First-principles data

AgOsCa₂O₆ (Fm3̄m) was studied in WC, where its cell volume per atom equals 13 Å³ per atom.

Cs2Pb2Cl3Br3 (P-4m2) (+1% biaxial strain in the (001) plane) was studied in GGA-PBEsol, where its cell volume per atom equals 39 Å³ per atom.

Sc₃InAl₂N₆ (C2) was studied in PET-MAD-S 1.6 (machine-learned potential), where its cell volume per atom equals 10 Å³ per atom.

SnGe (Imm2) was studied in GFN1-xTB (tight binding), where its cell volume per atom equals 28 Å³ per atom.

Within PET-OMat-S (machine-learned potential), GaAl₂N₃ (Cm) is found to have a cell volume per atom of 11 Å³ per atom.

Pd₂GeSi (Pmc2₁) was studied in GGA-PBEsol, where its cell volume per atom equals 15 Å³ per atom.

Measurements on K2AgVSe4 (Fddd) find a volume of 28.67 Å³/atom (diffraction). K₂AgVSe₄ (Fddd) was studied in GGA-PBE, where its cell volume per atom equals 30 Å³ per atom.

WIr₃O₈ (C2/m) ((100) plane strained biaxially by +1.5%) was studied in PET-MAD-S 1.6 (machine-learned potential), where its cell volume per atom equals 11 Å³ per atom.

Te2Se7 (P1) (at 1 GPa) was studied in PET-OMAD-S (machine-learned potential), where its cell volume per atom equals 25 Å³ per atom.

orthorhombic MgGeN2 (Pna21) was studied in SevenNet-l3i5 (machine-learned potential), where its cell volume per atom equals 12 Å³ per atom.

GeTaCSn (Pmm2) was studied in GGA-PBEsol, where its cell volume per atom equals 19 Å³ per atom.

Co₂Pd₂Ni (R3m) was studied in PET-OMat-S (machine-learned potential), where its cell volume per atom equals 13 Å³ per atom.

Within PET-OMAD-S (machine-learned potential), Ga3AlAs4 (R3m) is found to have a cell volume per atom of 23 Å³ per atom.

Ta6CAsN4 (Pm) (+2% uniaxial strain along [100]) was studied in MACE-MPA-0 (machine-learned potential), where its cell volume per atom equals 13 Å³ per atom.

Within r²SCAN, HfZrSiGe (Pm) ((001) plane strained biaxially by +1%) is found to have a cell volume per atom of 18 Å³ per atom.

Within GGA-PBE, WTiO₄ (Cmmm) is found to have a cell volume per atom of 11 Å³ per atom.

Measurements on MnB2 (P6/mmm) at ambient pressure find a volume of 7.92 Å³/atom (diffraction). MnB₂ (manganese diboride) (P6/mmm) (at p = 5 GPa) was studied in GGA-PBEsol, where its cell volume per atom equals 7 Å³ per atom.

Experimentally, unstrained SiS2 (Ibam) has a volume of 24.65 Å³/atom (diffraction). orthorhombic SiS2 (Ibam) (-0.75% uniaxial strain along [010]) was studied in PBE+D3(BJ), where its cell volume per atom equals 24 Å³ per atom.

In experiments on unstrained Mn2AlB2 (Cmmm), the volume is 9.35 Å³/atom (diffraction). Within GGA-PBE, manganese aluminum boride MAB phase (Cmmm) (-0.5% strain applied along the [100] axis) is found to have a cell volume per atom of 9 Å³ per atom.

PbRuO₃ (Imma) was studied in r²SCAN, where its cell volume per atom equals 12 Å³ per atom.

When unstrained SiO2 (C2221) is measured, the volume is 15.08 Å³/atom (diffraction). orthorhombic tridymite (silica) (C222₁) (+1.2% strain applied along the [100] axis) was studied in GGA-PBE, where its cell volume per atom equals 16 Å³ per atom.

Within MACE-MPA-0 (machine-learned potential), Ba2Zr2Ni3O8 (I4/mmm) is found to have a cell volume per atom of 14 Å³ per atom.

Ce₂CoAgIn (Pmc2₁) ((100) plane strained biaxially by +2%) was studied in MACE-MPA-0 (machine-learned potential), where its cell volume per atom equals 23 Å³ per atom.

Experiment gives KMoTl2F6 (Fm-3m) a volume of 18.09 Å³/atom (diffraction). Within MACE-MPA-0 (machine-learned potential), KMoTl2F6 (Fm-3m) is found to have a cell volume per atom of 20 Å³ per atom.

AlB₃N₄ (Imm2) was studied in PBE+D3(BJ), where its cell volume per atom equals 10 Å³ per atom.

Within MACE-MPA-0 (machine-learned potential), YScTa₂O₈ (P2) (-1.6% strain applied along the [010] axis) is found to have a cell volume per atom of 12 Å³ per atom.

In the lab, unstrained AgAlTe2 (I-42d) shows a volume of 29.31 Å³/atom (diffraction). AgAlTe₂ (silver aluminum telluride) (I4̄2d) ((001) plane strained biaxially by +1.5%) was studied in GGA-PBE, where its cell volume per atom equals 32 Å³ per atom.

Co₂Ni₃Si₁₀ (R3̄m) ((0001) plane strained biaxially by -1.6%) was studied in MACE-MPA-0 (machine-learned potential), where its cell volume per atom equals 13 Å³ per atom.

Within r²SCAN, SrPbTi₂O₆ (I4̄2m) (+3% strain applied along the [001] axis) is found to have a cell volume per atom of 12 Å³ per atom.

InGaAs₂ (P1) was studied in PET-OMAD-S (machine-learned potential), where its cell volume per atom equals 25 Å³ per atom.

WMoS₂Se₂ (P6̄m2) (-0.5% strain applied along the [11̄00] axis) was studied in DFT-LDA, where its cell volume per atom equals 18 Å³ per atom.

Be₃CdO₄ (I4̄2m) was studied in r2SCAN+rVV10, where its cell volume per atom equals 9 Å³ per atom.